Crystal; Symmetry; Functional; C33 [GPa]; C44 [GPa]; C66 [GPa]; experiment
rhombohedral Sb2Te3; -; PBE+D3; 50.2; 35.6; 31.5; -
zircon-type TmPO4; -; vdW-DF3-opt2; 384; 83.2; 21.2; C44 67 GPa (zircon, earlier measurement), C66 16 GPa (zircon, earlier measurement)
EuO; Fm-3m, no. 225; r²SCAN+D3; 228; 55.5; 55.5; C44 54.2 GPa (78 K)
dimorphite (As4S3); -; rev-vdW-DF2; 14.0; 7.8; 7.2; -
pyrochlore Y2Ti2O7; Fd-3m, no. 227; BEEF-vdW; 327; 91.8; 91.8; C44 97.2 GPa (at room temperature, by resonant ultrasound spectroscopy, on a single crystal)
rock-salt VN; -; vdW-DF-cx; 675; 128; 128; VN (Fm-3m): C44 133 GPa (film, line-focus acoustic microscopy)
RhAs3; Im-3; PBE+D3; 239; 72.6; 72.6; -
rock-salt TiN; Fm-3m; AM05; 649; 172; 172; C44 170 GPa (cubic)
Nb2AlC MAX phase; P63/mmc; optB86b-vdW; 300; 143; 111; -
dhcp La; P63/mmc; r²SCAN+D4; 47.1; 11.6; 11.4; -
bixbyite In2O3; -; MS2; 242; 60.5; 60.5; -
B27 FeB; -; r²SCAN+D4; 474; 197; 202; -
Cu12Sb4S13; I-43m; BEEF-vdW; 66.0; 12.8; 12.8; -
CaZn2; Imma; optB88-vdW; 69.5; 21.5; 15.8; -
hcp Hf; -; rVV10; 202; 53.5; 55.8; C33 196.9 GPa (single crystal, 298 K), C44 55.7 GPa, C66 52 GPa (hcp, single crystal, 298 K, contains 4.1 mass% Zr)
diamond-cubic Ge; Fd-3m, no. 227; optB86b-vdW; 108; 57.8; 57.8; C44 66.8 GPa (single crystal, 298 K)
yttrium aluminum garnet (Y3Al5O12); -; revTPSS; 319; 106; 106; C44 115 GPa (garnet, single crystal, 298 K)
tetragonal TlInSe2; I4/mcm, no. 140; LDA; 86.0; 15.3; 13.8; C33 83.54 GPa (single crystal, ultrasonic pulse-echo overlap), C44 11.88 GPa (single crystal, ultrasonic pulse-echo overlap), C66 11.24 GPa (single crystal, ultrasonic pulse-echo overlap)
YbTe; Fm-3m, no. 225; vdW-DF2; 83.0; 18.8; 18.8; -
wolframite-type ZnWO4; -; GGA-PBEsol; 289; 66.7; 27.7; -
Ti5Si3; P63/mcm; LDA; 293; 102; 91.5; C33 268 GPa (hexagonal Ti5Si3, 298 K), C44 93 GPa (hexagonal Ti5Si3, 298 K), C66 89.3 GPa (single crystal, rectangular parallelepiped resonance)
greenockite (CdS); -; AM05; 92.9; 16.1; 18.1; C33 93.7 GPa (300 K), C44 14.9 GPa (hexagonal, single crystal, 298 K), C66 16.3 GPa
FeAl; Pm-3m, no. 221; LDA; 306; 160; 160; -
KTaO3; Pm-3m; vdW-DF-cx; 452; 100; 100; C44 109 GPa (cubic, single crystal, 298 K)